Calculated properties

When RbNaZnS2 in C2/c (+1.8% shear strain between [010] and [100]) is calculated with r2SCAN (remark: without LO-TO splitting), the highest Γ-point phonon frequency is 328 cm⁻¹. When NaBeSb in P-6m2 is calculated with HSE06 (remark: without LO-TO splitting), the highest Γ-point phonon frequency is 546 cm⁻¹. We ran PET-OMat-S (machine-learned potential) on Pt3Pd3Ag3In2Si in Cmm2 (remark: without LO-TO splitting) and found that its highest Γ-point phonon frequency is 301 cm⁻¹. We ran PET-MAD-S 1.6 (machine-learned potential) on YCuAu4 in R3m (remark: without LO-TO splitting) and found that its highest Γ-point phonon frequency is 236 cm⁻¹. We ran r2SCAN on RbNbO3 in P4mm (on the lattice of KNbO3) (remark: without LO-TO splitting) and found that its highest Γ-point phonon frequency is 609 cm⁻¹. We ran rev-vdW-DF2 on MgBr2 in R-3m (remark: without LO-TO splitting) and found that its highest Γ-point phonon frequency is 297 cm⁻¹. When Ti3Mo in Cmmm is calculated with PET-OMAD-S (machine-learned potential) (remark: without LO-TO splitting), the highest Γ-point phonon frequency is 256 cm⁻¹. We ran r²SCAN+D3(BJ) on Li3PTe4 in I-42m (remark: without LO-TO splitting) and found that its highest Γ-point phonon frequency is 384 cm⁻¹. We ran r2SCAN on In2AlGaP2Sb2 in Cm (remark: without LO-TO splitting) and found that its highest Γ-point phonon frequency is 363 cm⁻¹. We ran r2SCAN on Zn4S2SeTe in Pm (remark: without LO-TO splitting) and found that its highest Γ-point phonon frequency is 310 cm⁻¹. We ran r2SCAN on MgZr3N in Pmmm (-2.4% uniaxial strain along [100]) (remark: without LO-TO splitting) and found that its highest Γ-point phonon frequency is 589 cm⁻¹. When SrTaIr in P4/nmm is calculated with HSE06 (remark: without LO-TO splitting), the highest Γ-point phonon frequency is 196 cm⁻¹. When SrLaIr4Ge4 in Cmmm is calculated with PBEsol (remark: without LO-TO splitting), the highest Γ-point phonon frequency is 261 cm⁻¹. When NaInTe2 in P-4m2 is calculated with PBEsol (remark: without LO-TO splitting), the highest Γ-point phonon frequency is 183 cm⁻¹. When CaZnAsN in P4/nmm is calculated with PBEsol (remark: without LO-TO splitting), the highest Γ-point phonon frequency is 742 cm⁻¹. We ran MACE-MPA-0 (machine-learned potential) on RbLuO2 in P63/mmc (remark: without LO-TO splitting) and found that its highest Γ-point phonon frequency is 532 cm⁻¹. When LiLu2RuO6 in P21/c (-1.6% uniaxial strain along [010]) is calculated with PBEsol (remark: without LO-TO splitting), the highest Γ-point phonon frequency is 677 cm⁻¹. We ran r2SCAN on CuNbO3 in C2/m (remark: without LO-TO splitting) and found that its highest Γ-point phonon frequency is 884 cm⁻¹. When CuAlSnS4 in I-4 is calculated with r2SCAN (remark: without LO-TO splitting), the highest Γ-point phonon frequency is 442 cm⁻¹. When BaYF5 in P4/mmm (-1.5% biaxial strain in the (001) plane) is calculated with r²SCAN+D3(BJ) (remark: without LO-TO splitting), the highest Γ-point phonon frequency is 441 cm⁻¹. We ran HISS on Ti3NbMoAl in I4/mmm (remark: without LO-TO splitting) and found that its highest Γ-point phonon frequency is 311 cm⁻¹. We ran PET-OMAD-S (machine-learned potential) on CdAlBiS in R3m (remark: without LO-TO splitting) and found that its highest Γ-point phonon frequency is 396 cm⁻¹. When 3R-WS2 in R3m (+4.5% shear strain between [11-20] and [0001]) is calculated with r²SCAN+D3(BJ) (remark: without LO-TO splitting), the highest Γ-point phonon frequency is 439 cm⁻¹. In the lab, unstrained WS2 (P63/mmc) shows a highest zone-centre phonon of 438.3 cm⁻¹ (powder, 300 K, infrared reflectance). When Si5Ge in P3m1 is calculated with PBEsol (remark: without LO-TO splitting), the highest Γ-point phonon frequency is 497 cm⁻¹.